DFT results

According to r2SCAN, NpSeS (Cmcm) has an atomic volume of 24.0 Å3/atom.
At the r2SCAN+rVV10 level, MnO(OH)·H$_{2}$O (P2$_{1}$) shows an atomic volume of 7.5 Å3/atom.
According to r2SCAN, Th2V2Fe15 (R-3m) has an atomic volume of 14.3 Å3/atom.
According to r2SCAN+U, VPO4·H2O (C2/c) has a net spin moment of 0.22 μB/atom.
At the r2SCAN level, MgAu(CN)3 (P21/m) shows a ρ$_{calc}$ of 3.80 g/cc, a signed distance to the hull of all other phases (positive above) of 392 meV/atom and an E$_{coh}$ per atom of 5.28 eV per atom.
At the r2SCAN level, PdCu$_{4}$Zn$_{2}$Sn (R3m) shows a ρ$_{calc}$ of 9.21 g/cc, a signed distance to the hull of all other phases (positive above) of 71 meV/atom, an E$_{coh}$ per atom of 3.36 eV per atom and a N(E$_{F}$) of 0.29 per eV per atom.
At the r2SCAN+rVV10 level, Cs7Fe3O8 (P1) shows a net spin moment of 0.28 μB/atom.
According to PBE, LiCrS2 (R-3m) has an atomic volume of 15.8 Å3/atom. As measured, LiCrS2 (P-3m1) has a volume of 15.57 Å³/atom (diffraction).
At the r2SCAN level, Ni$_{3}$Se$_{2}$S (P6$_{3}$/mmc) shows an atomic volume of 15.5 Å3/atom.
At the r2SCAN+D4 level, bismuth oxyfluoride (P31m) shows a net spin moment of 0.00 μB/atom.
According to r2SCAN+rVV10, Sr5SnBr6 (C2/m) has an E$_{f}$ of -1.96 eV per atom.
According to r2SCAN, Ba5Fe11O20(BO3) (P1) has an E$_{f}$ of -2.17 eV per atom.